Calculated properties

Task: estimate the revTPSS result for W₂N (ditungsten nitride) [No. 194].
Answer: average volume per atom 11.9 Å3/atom

Task: estimate the MACE-MPA-0 (machine-learned potential) result for Ga₄NAs₂Sb [No. 121] (under 1.5 GPa pressure).
Answer: average volume per atom 20.8 Å3/atom

Task: estimate the DFT-PBEsol result for Al₄RhNi [No. 97].
Answer: average volume per atom 14.7 Å3/atom

Task: estimate the DFT-PBEsol result for CsCl-type CoSi [Pm-3m].
Answer: average volume per atom 10.4 Å3/atom

Task: estimate the DFT (LDA) result for Ag₄TeSe [No. 99].
Answer: average volume per atom 23.0 Å3/atom

Q: What does PET-OMat-S (machine-learned potential) give for elpasolite cesium sodium yttrium chloride?
A: The average volume per atom is 32.4 Å3/atom.
Experiment gives Cs2NaYCl6 (Fm-3m) a volume of 30.97 Å³/atom (diffraction).

Task: estimate the DFT-HSE06 result for Ge4S5O3 [P1].
Answer: average volume per atom 21.4 Å3/atom

Q: What does SOGGA11 give for zinc-blende MgSe [F-43m] (remark: doubtful: the cells may be in different spin or electronic states, so their differences needn't come from the stated change)?
A: The average volume per atom is 27.5 Å3/atom.

Task: estimate the DFT-r2SCAN result for Ga₄AlP₅ [No. 44].
Answer: average volume per atom 20.3 Å3/atom

Task: estimate the TM result for SrCu₂O₂ [No. 141] (-1% strain applied along the [001] axis).
Answer: average volume per atom 14.3 Å3/atom

Task: estimate the vdW-DF result for SrSnSe₂ [No. 8].
Answer: average volume per atom 32.2 Å3/atom

Task: estimate the DFT-PBEsol result for half-Heusler TiIrSb [F-43m] (at 2 GPa).
Answer: average volume per atom 18.8 Å3/atom

Task: estimate the AM05 result for Co₅Al₄Pb [No. 123].
Answer: average volume per atom 12.3 Å3/atom

Task: estimate the DFT-r2SCAN result for AlBP₂ [No. 156].
Answer: average volume per atom 16.0 Å3/atom

Q: What does DFT-r2SCAN give for zincblende aluminum antimonide?
A: The average volume per atom is 29.5 Å3/atom.
As measured, it has a volume of 28.86 Å³/atom (diffraction).

Q: What does mBEEF give for Sr₂CaPbS₄ [No. 10]?
A: The average volume per atom is 26.8 Å3/atom.

Task: estimate the SCAN result for wurtzite cadmium telluride (+1% strain applied along the [0001] axis).
Answer: average volume per atom 35.0 Å3/atom
When unstrained CdTe (F-43m) is measured, the volume is 34.01 Å³/atom (diffraction).

Q: What does PET-OMAD-S (machine-learned potential) give for ZrTaAl [No. 74]?
A: The average volume per atom is 18.7 Å3/atom.

Q: What does r²SCANh give for InCu₂PSe₄ [No. 121]?
A: The average volume per atom is 23.8 Å3/atom.

Q: What does BEEF-vdW give for AgCu₂GaS₄ [No. 121]?
A: The average volume per atom is 20.3 Å3/atom.

Task: estimate the DFT-PBEsol result for Fr2RbH3 [I4/mmm] (-1% biaxial strain in the (100) plane).
Answer: average volume per atom 29.8 Å3/atom

Task: estimate the rSCAN result for LuMgNO [No. 123] (+2% equibiaxial strain in (110)).
Answer: average volume per atom 12.3 Å3/atom

Q: What does DFT-HSE06 give for SrMgAg₅ [No. 119] (+1.5% strain applied along the [001] axis)?
A: The average volume per atom is 21.5 Å3/atom.

Task: estimate the WC result for SrCaS₂ [No. 123].
Answer: average volume per atom 24.7 Å3/atom

Q: What does PET-OMat-S (machine-learned potential) give for tetragonal Mn₃Ga (-1% strain applied along the [001] axis)?
A: The average volume per atom is 12.4 Å3/atom.

Q: What does DFT (LDA) give for Ti₃ZnC [No. 194]?
A: The average volume per atom is 13.2 Å3/atom.

Q: What does DFT-PBEsol give for CV2 [P-3m1] (+2.4% uniaxial strain along [11-20])?
A: The average volume per atom is 10.6 Å3/atom.
When unstrained CV2 (Pbcn) is measured, the volume is 10.99 Å³/atom (diffraction).

Q: What does DFT-r2SCAN give for FeRh₃Al₂ [No. 123]?
A: The average volume per atom is 13.3 Å3/atom.

Task: estimate the DFT-PBEsol result for Hf2ZrNi [P4/mmm].
Answer: average volume per atom 18.5 Å3/atom

Task: estimate the DFT-r2SCAN result for spinel nickel germanate (under 4 GPa pressure).
Answer: average volume per atom 9.7 Å3/atom

Task: estimate the DFT-HSE06 result for Nb₂Ni₃Co [No. 166] (under 10 GPa pressure).
Answer: average volume per atom 12.1 Å3/atom

Task: estimate the GFN1-xTB (tight binding) result for GeSi₅C₆ [No. 115].
Answer: average volume per atom 11.4 Å3/atom